Simulation summary

Compound; Symmetry; System; measured; Functional; Calculated min. direct gap [eV]
In3P2As; Imm2; +3% uniaxial strain along [100]; -; HSE06 hybrid DFT; 0.664
O6 Sn1 Sr2 Zr1; P4/mmm; -; -; r2SCAN meta-GGA; 4.529
Mg2 O8 Pd3; P63mc; -; -; PBE0@PBE; 3.212
ordered In0.25Ga0.25Al0.5N; P-6m2; -; -; HSE06@PBE; 2.889
Ge2 Hf1 O16 Si1 Sn4; Fmmm; -; -; DFT (PBE); 1.076
In1 N3 Sc1 Y1; Imm2; -; -; GW (G0W0 from PBE); 2.408
ordered Ta1.5Nb0.5O5; Amm2; -1.2% biaxial strain parallel to (001); -; DFT (PBEsol); 2.881
rutile HfO2; -; -; HfO2 (monoclinic, P21/c): smallest direct gap 5.61 eV (powder, 300 K, diffuse reflectance); DFT (PBEsol); 3.886
Janus SnSSe; P3m1; -; -; HSE06 hybrid DFT; 1.892
antiperovskite Sr3NP; Pm-3m; -; -; r2SCAN meta-GGA; 0.770
γ-Ge3N4; Fd-3m; +1.5% biaxial strain in the (001) plane; -; r2SCAN0; 4.163
orthorhombic BaTiO3; -; -; BaTiO3 (tetragonal, P4mm): smallest direct gap 3.13 eV (single crystal, 298 K, from k^2 extrapolation, optical absorption edge); WC; 2.873
Mo2S3Te; -; sheet; -; RPBE; 1.405
Ge2 N8 Si2 Sn1 Zr1; Pm; -3% biaxial strain parallel to (010); -; r2SCANh; 3.093
Lu1 Na1 O6 Ti2; Amm2; under an applied pressure of 2.5 GPa; -; HSE06 hybrid DFT; 4.472
ordered ZnSe0.8Te0.2; I-4m2; +2% biaxial strain parallel to (100); -; PBE+D3(BJ); 0.743